Volume: theory against experiment

ThCu2 (P6/mmm). Calculations give 19.71 Å³/atom with MACE-MPA-0 (machine-learned potential), 18.9 Å³/atom with r²SCAN+rVV10, 18.02 Å³/atom with DFT (LDA), 19.67 Å³/atom with PET-MAD-S 1.6 (machine-learned potential), 18.58 Å³/atom with DFT-PBEsol, 19.19 Å³/atom with DFT-r2SCAN, 19.5 Å³/atom with DFT-PBE and 19.37 Å³/atom with PET-OMat-S (machine-learned potential). In the lab it is 19.02 Å³/atom (diffraction) and 19.29 Å³/atom (diffraction).

LiCa2InGe2 (Pnma). Calculations give 22.44 Å³/atom with DFT-r2SCAN. Measurements give 22.66 Å³/atom (223 K, diffraction).

C10H8N2S2 (P21/c). Calculations give 10.69 Å³/atom with r²SCAN+D3(BJ)-ATM, 10.55 Å³/atom with r²SCAN+D3(BJ), 10.96 Å³/atom with HSE06+D3, 10.65 Å³/atom with r²SCAN+D4, 10.75 Å³/atom with PET-MAD-S 1.6+D3(BJ) (machine-learned potential), 10.44 Å³/atom with r²SCAN+rVV10, 10.43 Å³/atom with PET-OMat-S+D3(BJ) (machine-learned potential) and 10.52 Å³/atom with rVV10. Experiment gives 10.94 Å³/atom (153 K, diffraction).

stillwellite-type BaBPO5. Calculations give 12.86 Å³/atom with DFT-r2SCAN. Experiment gives 12.77 Å³/atom (diffraction), 12.75 Å³/atom (diffraction) and 12.92 Å³/atom (diffraction).

NaPr2OsO6 (P21/c). Calculations give 13.23 Å³/atom with DFT-r2SCAN. Measurements give 13.06 Å³/atom (294 K, diffraction).

clinokurchatovite CaMgB2O5. Calculations give 10.24 Å³/atom with DFT-HSE06 and 10.16 Å³/atom with DFT-r2SCAN. Experiment gives 10.21 Å³/atom (diffraction) and 10.32 Å³/atom (diffraction).

C14H10CoN8O2 (C2/m). Calculations give 11.05 Å³/atom with r²SCAN+rVV10. In the lab it is 11.43 Å³/atom (293 K, diffraction).

KLa5C2Cl10 (P21/c). Calculations give 26.36 Å³/atom with r²SCAN+rVV10. Measurements give 26.64 Å³/atom (diffraction).

wadeite (K2ZrSi3O9). Calculations give 14.32 Å³/atom with DFT-HSE06, 14.19 Å³/atom with DFT-r2SCAN and 13.98 Å³/atom with r²SCAN+rVV10. In the lab it is 13.95 Å³/atom (diffraction).

BaTm6Ge7O24 (P21/m). Calculations give 13.76 Å³/atom with DFT-r2SCAN. Experiment gives 13.91 Å³/atom (298 K, diffraction).

CeCo4B (P6/mmm). Calculations give 12.36 Å³/atom with DFT-r2SCAN and 12.42 Å³/atom with DFT-PBE. Measurements give 12.53 Å³/atom (diffraction).

L21 Co2TiGa. Calculations give 12.71 Å³/atom with PBE0, 11.9 Å³/atom with DFT-PBEsol, 12.74 Å³/atom with DFT-HSE06, 12.41 Å³/atom with DFT-PBE, 11.5 Å³/atom with DFT (LDA), 12.4 Å³/atom with SevenNet-l3i5 (machine-learned potential), 12.15 Å³/atom with PET-OMATPES (a learned potential that was trained on r²SCAN), at its own relaxed structure and not DFT's and 12.35 Å³/atom with PET-OMat-S (machine-learned potential). Measurements give 12.50 Å³/atom (diffraction) and 12.47 Å³/atom (diffraction).